{"formula": "ZrNbSi2O7", "sg": "C2", "xc": "r2SCAN meta-GGA", "remark": "doubtful: the cells may be in different spin or electronic states, so their differences needn't come from the stated change", "volume [Å³/atom]": 11.9}
{"formula": "L12 PtCu3", "case": "biaxially strained by -1.2% in the (001) plane", "xc": "r2SCAN meta-GGA", "lowest optical phonon at the zone centre (negative if imaginary) [cm⁻¹]": 136.7}
{"formula": "cubic ZrCoNiZn", "sg": "F-43m", "xc": "DFT (PBEsol)", "volume [Å³/atom]": 13.4}
{"formula": "tetragonal NiPdIn4", "sg": "P4/mmm", "xc": "HSE06 hybrid DFT", "remark": "without LO-TO splitting", "highest zone-center phonon frequency [cm-1]": 182}
{"formula": "hexagonal Ni3In", "sg": "P63/mmc", "case": "+4.5% biaxial strain parallel to (11-20), zero out-of-plane strain", "xc": "N12", "calculated band gap [eV]": 0.00, "expt.": "unstrained Ni3In (P63/mmc): band gap = 0 eV (a metal, no gap)"}
{"formula": "orthorhombic Ta7Mo", "sg": "Cmmm", "case": "biaxially strained by -1.6% in the (010) plane", "xc": "EAM (force field)", "volume [Å³/atom]": 17.4}
{"formula": "rhombohedral Cs3Rb2LiSb2", "sg": "R-3m", "xc": "DFT (PBEsol)", "volume [Å³/atom]": 42.3}
{"formula": "cubic RuPdZn2", "sg": "Fm-3m", "xc": "DFT (PBEsol)", "density of states within about 0.2 eV of the Fermi level [states/eV per atom]": 0.736, "mean Fermi velocity [10⁵ m/s]": 4.436, "shear modulus (Hill average) [GPa]": 77.24, "Young's modulus (Hill average) [GPa]": 204.1, "elastic constant C11 [GPa]": 250.0, "elastic constant C12 [GPa]": 159.9}
{"formula": "triclinic AsP3O4F4", "sg": "P1", "xc": "optB86b-vdW", "remark": "doubtful: it includes the strain energy of another functional's geometry", "energy of mixing from AsOF and POF in the Cc structure [meV/atom]": -2.520}
{"formula": "Pd4SiGe3", "sg": "Pmm2", "xc": "r2SCAN meta-GGA", "remark": "without LO-TO splitting", "highest zone-center phonon frequency [cm-1]": 369}
{"formula": "trigonal V3WGa2C2", "sg": "P3m1", "xc": "MS-PBEl", "density of states within about 0.2 eV of the Fermi level [states/eV per atom]": 0.555}
{"formula": "triclinic Ag2InGaSeTe3", "sg": "P1", "xc": "PET-OMAD-S (machine-learned potential)", "transverse speed of sound in a polycrystal [km/s]": 1.589, "elastic Debye temperature [K]": 171.2}